Simulation summary

At the SevenNet-0 (machine-learned potential) level, Pd3Cu5 in Cmmm (+1.6% uniaxial strain along [001]) (remark: without LO-TO splitting) shows a highest phonon wavenumber at q = 0 (without LO–TO splitting) of 218 1/cm. As measured, unstrained Ca2CuO3 (Immm) has a highest zone-centre phonon of 670 cm⁻¹ (powder, FTIR transmission). At the PET-OMat-S (machine-learned potential) level, Ca2CuO3 in Immm (-3% uniaxial strain along [100]) (remark: without LO-TO splitting) shows a highest phonon wavenumber at q = 0 (without LO–TO splitting) of 618 1/cm. At the HSEsol level, Bi1 Li1 Na2 in P63/mmc (same cell size and shape as Na2LiSb) shows a theoretical smallest valence-to-conduction band gap at the same k-point of 0.602 eV. At the PBEsol level, lithium stannate (Li2SnO3) in C2/c shows an E_form of -1.9 eV per atom.